Computed values

With mBEEF, we obtain for GaIn3S4 [Cmcm] a calculated band gap of 1.24 eV. Measurements on unstrained MgCO3 (R-3c) find a volume of 9.29 Å³/atom (diffraction). Calculations on MgCO3 [P321] (+1% uniaxial strain parallel to [0001]) with GGA-PBEsol yield a V/N of 9.5 A^3/atom. With GAM, we obtain for SnScSr [P4/nmm] (remark: doubtful: it relaxed to a cell whose proportions differ from the given one's by over 8%) a formation enthalpy of -0.23 eV per atom. With LDA, we obtain for WGe2 [I4/mmm] (+2% biaxial strain in (001), no Poisson relaxation) a density of states within about 0.2 eV of the Fermi energy of 0.279 states/eV per atom, an avg. Fermi velocity v_F of 4.352 10⁵ m/s, a strain energy per atom of 17.00 meV/atom and an average in-plane stress (tensile positive) of 9.001 GPa. Calculations on Hf2SiO [P63/mmc] (biaxial ε_∥ = +1.5%, (0001) plane) with HSE yield a V/N of 14.7 A^3/atom. Calculations on perovskite InBiO3 [Pna21] (biaxial ε_∥ = -1.2%, (001) plane) with GGA-PBEsol (remark: without LO-TO splitting) yield an ω_max(Γ) of 582 cm^-1. Calculations on Co2Mn2YLaP4 [C222] with r²SCAN (remark: without LO-TO splitting) yield an ω_max(Γ) of 430 cm^-1. With GGA-PBEsol, we obtain for BiFeV [P63/mmc] a calculated band gap of 0.00 eV.